First-principles data

| crystal | space group | case | theory | remark | result | observed |
|---|---|---|---|---|---|---|
| monoclinic BiBrS | P2$_{1}$/m | - | LDA | - | theoretical energy band gap 1.20 eV | BiBrS (Pnma): band gap 1.95 eV (experimental value quoted from Springer Materials) |
| rocksalt GaTe | Fm$\bar{3}$m | iodine dopant on a tellurium site (ITe), 1 of 16 replaced | HSE06 | - | density of electronic states g(E) within roughly 0.4 eV on either side of the Fermi level 0.363 states/eV per atom | - |
| MoNiAl10 | R-3 | Li substituting for Ni, 1 in 4 | PET-OMat-S (machine-learned potential) | - | substitution energy E$_{sub}$ 0.48 eV | - |
| monoclinic Cl$_{2}$MoO$_{2}$ | Cc | neutral chlorine vacancy (VCl) (site 2 of 2), 30 atoms per supercell | LDA | - | net μ$_{spin}$ per cell 1 Bohr magnetons; largest local magnetic moment (spin contribution) 0.558 Bohr magnetons | - |
| VSi2O6 | C2/c | (001) surface, 5.0 Å film | PBEsol+DMFT | - | largest long-lived d-shell local moment in the paramagnetic state 0.998 Bohr magnetons; largest instantaneous d-electron local moment 1.548 Bohr magnetons | - |
| orthorhombic Ag$_{2}$AlCa$_{5}$ | Fmmm | - | r²SCAN | - | density of electronic states g(E) within roughly 0.4 eV on either side of the Fermi level 0.626 states/eV per atom | - |
| monoclinic ordered Sn$_{0.5}$Si$_{0.25}$Ge$_{0.25}$N | Cm | - | LDA | doubtful: it includes the strain energy of another functional's geometry | E$_{f}$ -0.45 eV/atom | - |
| monoclinic C$_{3}$Hf$_{2}$Zr | C2/m | neutral carbon vacancy (VC) (next to 3 Hf and 3 Zr), 24-atom supercell, referenced to the pure elements | PBEsol | - | E$_{form}$ 1.43 eV | - |
| monoclinic NbPtS$_{4}$Se$_{2}$Ta | Cm | - | rVV10 | - | density of electronic states g(E) within roughly 0.4 eV on either side of the Fermi level 0.173 states/eV per atom; Voigt–Reuss–Hill shear modulus 22.15 GPa; isotropic Young's modulus in the Voigt–Reuss–Hill (VRH) scheme 57.07 GPa; max. Γ phonon freq. (computed cell) 358.6 cm⁻¹; energy relative to the composition-weighted average of PtNb$_{2}$S$_{4}$Se$_{2}$ and PtTa$_{2}$S$_{4}$Se$_{2}$ in their C2/m forms -0.224 meV per atom; ν$_{H}$ 0.288 | - |
| orthorhombic AsGeY$_{2}$ | Cmcm | (010)-oriented surface, 11.1 Å thin film | mBEEF | - | WF 3.93 eV | - |
| triclinic Cu$_{2}$HgIn$_{2}$S$_{5}$ | P1 | aluminum dopant on an indium site (AlIn) (site 1 of 2), 1 of 8 replaced | r2SCAN+D3(BJ)-ATM | - | substitution energy E$_{sub}$ -1.17 eV | - |
| bcc Fe | Im$\bar{3}$m | substitutional manganese dopant (MnFe), 1 of 32 replaced | r²SCAN | - | unit cell dimension a 2.872 Å; average of the 8 shortest interatomic distances from the doping site 2.526 Å; lattice volume change on a per-atom basis 0.796 % | - |